Simulation summary

Cu₂O(SO₄) in C2/m, monoclinic
functional: PBE
computed energy gap: 0.33 eV

NaInSe₂ in R3̄m, rhombohedral, structure relaxed at the r²SCAN level
functional: B3LYP
computed energy gap: 2.15 eV

Pb₃(B₃O₇)(NO₃) in Pnma, orthorhombic
functional: r2SCANh
computed energy gap: 4.40 eV

wurtzite GaN in P6₃mc, hexagonal, structure relaxed at the r²SCAN level
functional: HSE06 with spin-orbit coupling
computed energy gap: 3.19 eV
expt.: band gap = 3.4 eV (2H)

NaAlGe in P4/nmm, tetragonal
functional: HSE06
computed energy gap: 0.00 eV

α-PbAlO(BO₃)
functional: HSE06+D3
computed energy gap: 3.93 eV

γ-Ge₃N₄ in Fd3̄m, cubic, structure relaxed at the r²SCAN level
functional: r2SCANh
computed energy gap: 3.38 eV

CdSb-type ZnSb
functional: rVV10
computed energy gap: 0.00 eV
expt.: band gap = 0.56 eV (298 K, from conductivity slope or optical absorption edge, not stated which)

BaZnF₄ in Cmc2₁, orthorhombic
functional: r2SCAN+rVV10
computed energy gap: 5.38 eV

NbS₂Cl₂ in C2/m, monoclinic, geometry: r2SCAN-rVV10
functional: r2SCANh
computed energy gap: 2.31 eV
expt.: band gap = 1.89 eV (single crystal, 298 K, indirect, optical absorption)

LiH in Fm3̄m, cubic, structure relaxed at the r²SCAN level
functional: G₀W₀@r2SCAN
computed energy gap: 5.46 eV

CuNb₃O₈ in P2₁/c, monoclinic
functional: r²SCAN
computed energy gap: 0.85 eV
expt.: band gap = 1.27 eV (powder, optical absorption edge)

palmierite-type Sr₃(PO₄)₂
functional: HSE06
computed energy gap: 7.40 eV

spinel ZnGa₂O₄ in Fd3̄m, cubic, structure relaxed at the r²SCAN level
functional: HSE06
computed energy gap: 4.40 eV

Li₂In₂SiSe₆ in Cc, monoclinic
functional: LDA
computed energy gap: 1.38 eV
expt.: band gap = 2.54 eV (powder)

NbBr₅ in P1̄, triclinic, geometry: r2SCAN-rVV10
functional: QSGW
computed energy gap: 3.57 eV
expt.: NbBr5 (phase not stated): band gap = 2.0 eV